Computed values

Ag₂Cr₃Se₆O₁₈ (P1̄) | PBE+U | largest on-site spin moment: 2.940 μ_B
ScFeBi₂O₆ (R3), same cell size and shape as Bi₂FeAlO₆ | DFT-r2SCAN | largest on-site spin moment: 4.100 μ_B
CoCdBr₄, freestanding sheet | DFT-PBE | largest on-site spin moment: 2.489 μ_B
BiFePb₂O₆ (P4/mmm) | DFT-PBEsol | largest on-site spin moment: 3.015 μ_B
FeLi₂O₃ (Cmc2₁), ε_biax = +2% in the (100) plane, all other strains zero | DFT-PBEsol | largest on-site spin moment: 2.688 μ_B | energy relative to the unstrained structure: 4.034 meV per atom | avg. in-plane stress (+ = tension): 3.475 GPa
double perovskite RuLa₂LiO₆, ε_biax = -2.25% in the (010) plane, all other strains zero | vdW-DF2 | largest on-site spin moment: 1.778 μ_B; vs expt.: unstrained RuLa2LiO6 (P21/c): ordered moment = 2.2 μB (powder, for Ru, neutron diffraction)
Cs2Ni2Cl3I3 (Cm), -1% uniaxial strain along [001] | DFT-PBE | largest on-site spin moment: 1.362 μ_B | energy relative to the unstrained structure: 0.373 meV per atom | uniaxial stress (+ tensile, − compressive): -0.303 GPa
1:2 ordered perovskite Nb₂NiBa₃O₉ | DFT-r2SCAN | largest on-site spin moment: 1.700 μ_B; vs expt.: ordered moment = 1.81 μB (for Ni, 2 K, neutron powder diffraction)
Mn₄Se₃Te (Pmm2), -1.2% [100] uniaxial strain | optB88-vdW+U | largest on-site spin moment: 4.428 μ_B
Ni₁₁Co₃As₄P₃ (P6̄) | DFT-PBE | largest on-site spin moment: 0.000 μ_B
TiNbPb₂O₆ (P4/mmm) | HSEsol | largest on-site spin moment: 0.229 μ_B
Fe (Fm-3m) | PW91 (remark: doubtful) | largest on-site spin moment: 0.526 μ_B; vs expt.: Fe (fcc, Fm-3m): ordered moment = 0.7 μB (for Fe, metastable fcc phase)
Ba2Mg2NiF10 (C2/m) | PBE+U | largest on-site spin moment: 1.840 μ_B
AlMnO₃ (P1̄), (001) biaxial strain, ε = +2.4% | DFT-PBE | largest on-site spin moment: 3.564 μ_B | energy relative to the unstrained structure: 11.72 meV per atom | avg. in-plane stress (+ = tension): 8.223 GPa
CrF₃ (R3̄c), ferromagnetic order | DFT-PBEsol | largest on-site spin moment: 2.723 μ_B; vs expt.: CrF3 (R-3c): ordered moment = 3 μB (for Cr, 4.2 K)
V₂Ag₂BaO₇ (I4/mmm) | DFT-r2SCAN | largest on-site spin moment: 0.000 μ_B